Simulation summary

According to DFT-LDA, B2NP in P-6m2, hexagonal (remark: without LO-TO splitting) has a maximum zone-center phonon frequency (no LO-TO splitting) of 1375 cm-1.

According to PET-OMat-S+D3(BJ) (machine-learned potential), tetradymite-type Sb2SeTe2 (under biaxial strain of -0.8% in the (0001) plane) (remark: without LO-TO splitting) has a maximum zone-center phonon frequency (no LO-TO splitting) of 185 cm-1. Experimentally, unstrained Sb2SeTe2 (rhombohedral tetradymite-type, R-3m) has a highest zone-centre phonon of 168 cm⁻¹ (300 K, polarised micro-Raman).

At the DFT-LDA level, a sheet of TlI (thallium iodide) (under an in-plane biaxial strain of +1%) (remark: without LO-TO splitting) shows a maximum zone-center phonon frequency (no LO-TO splitting) of 95 cm-1.

At the PET-MAD-S 1.6 (machine-learned potential) level, NbTiRu2O8 (niobium titanium ruthenium oxide) in P2/m, monoclinic (remark: without LO-TO splitting) shows a maximum zone-center phonon frequency (no LO-TO splitting) of 713 cm-1.

According to r2SCAN meta-GGA, CuAu-ordered In0.5Ga0.5Sb (applied [100]–[001] shear of +1.8%) (remark: without LO-TO splitting) has a maximum zone-center phonon frequency (no LO-TO splitting) of 202 cm-1.

According to r2SCAN meta-GGA, Al2GaP2As in Imm2, orthorhombic (applied [001]–[100] shear of +1.5%) (remark: without LO-TO splitting) has a maximum zone-center phonon frequency (no LO-TO splitting) of 441 cm-1.

According to PBE+D4, ordered Cd0.5Zn0.5Se in P3m1, trigonal (remark: without LO-TO splitting) has a maximum zone-center phonon frequency (no LO-TO splitting) of 209 cm-1.

At the r²SCAN+rVV10 level, TiS2 (titanium sulfide) in P-3m1, trigonal (under biaxial strain of -1.2% in the (0001) plane) (remark: without LO-TO splitting) shows a maximum zone-center phonon frequency (no LO-TO splitting) of 392 cm-1.

At the DFT (PBEsol) level, Sc3TiN4 (scandium titanium nitride) in Pm-3m, cubic (remark: without LO-TO splitting) shows a maximum zone-center phonon frequency (no LO-TO splitting) of 570 cm-1.

At the MACE-MPA-0+D3(BJ) (machine-learned potential) level, In3GaSe4 in P3m1 (remark: without LO-TO splitting) shows a maximum zone-center phonon frequency (no LO-TO splitting) of 253 cm-1.

According to PET-OMAD-S (machine-learned potential), TaWMo2N4 in Pmm2 (remark: without LO-TO splitting) has a maximum zone-center phonon frequency (no LO-TO splitting) of 556 cm-1.

At the r2SCAN meta-GGA level, alpha-MoB2 (applied [0001]–[11-20] shear of +0.75%) (remark: doubtful: differences from other cells or methods may come from unequal k-meshes, smearings or other settings; without LO-TO splitting) shows a maximum zone-center phonon frequency (no LO-TO splitting) of 849 cm-1.

According to PET-OMat-S (machine-learned potential), a sheet of In2SeS (+1.2% biaxial strain in its plane) (remark: without LO-TO splitting) has a maximum zone-center phonon frequency (no LO-TO splitting) of 250 cm-1.

At the DFT (PBE) level, PdNiZn2 intermetallic in Pmmm, orthorhombic (applied [100]–[001] shear of +1.2%) (remark: without LO-TO splitting) shows a maximum zone-center phonon frequency (no LO-TO splitting) of 221 cm-1.

According to PET-OMAD-S (machine-learned potential), ScInO3 in R3c (-4.5% biaxial strain in the (0001) plane, other dimensions held) (remark: without LO-TO splitting) has a maximum zone-center phonon frequency (no LO-TO splitting) of 717 cm-1.

According to PET-OMAD-S (machine-learned potential), wurtzite InSb in P63mc, hexagonal (under biaxial strain of +2% in the (0001) plane) (remark: without LO-TO splitting) has a maximum zone-center phonon frequency (no LO-TO splitting) of 166 cm-1. Measurements on unstrained InSb (zinc blende, F-43m) find a highest zone-centre phonon of 180 cm⁻¹ (Raman spectroscopy).

At the MACE-MPA-0 (machine-learned potential) level, KNaVF6 (potassium sodium vanadium fluoride) in F-43m, cubic (remark: without LO-TO splitting) shows a maximum zone-center phonon frequency (no LO-TO splitting) of 603 cm-1.

At the DFT-LDA level, CaPb3 intermetallic in Pm-3m, cubic (remark: without LO-TO splitting) shows a maximum zone-center phonon frequency (no LO-TO splitting) of 158 cm-1.

According to SevenNet-0+D3(BJ) (machine-learned potential), Li6LaYSb4 (lithium lanthanum yttrium antimonide) in P2/m, monoclinic (remark: without LO-TO splitting) has a maximum zone-center phonon frequency (no LO-TO splitting) of 346 cm-1.

At the PET-OMat-S (machine-learned potential) level, ordered In0.5Ga0.5P0.5As0.5 in R3m, rhombohedral (remark: without LO-TO splitting) shows a maximum zone-center phonon frequency (no LO-TO splitting) of 304 cm-1.

At the PET-MAD-S 1.6 (machine-learned potential) level, ordered Hf0.5Zr0.5NF in P-4m2, tetragonal (remark: without LO-TO splitting) shows a maximum zone-center phonon frequency (no LO-TO splitting) of 671 cm-1.

At the SevenNet-0 (machine-learned potential) level, Sr5Zr3Si8 in C2 (remark: without LO-TO splitting) shows a maximum zone-center phonon frequency (no LO-TO splitting) of 372 cm-1.

At the DFT (PBE) level, PbBaAsI in Pmm2, orthorhombic (remark: without LO-TO splitting) shows a maximum zone-center phonon frequency (no LO-TO splitting) of 162 cm-1.

According to DFT (PBEsol), Na6Cl5I in Cmmm, orthorhombic (remark: without LO-TO splitting) has a maximum zone-center phonon frequency (no LO-TO splitting) of 248 cm-1.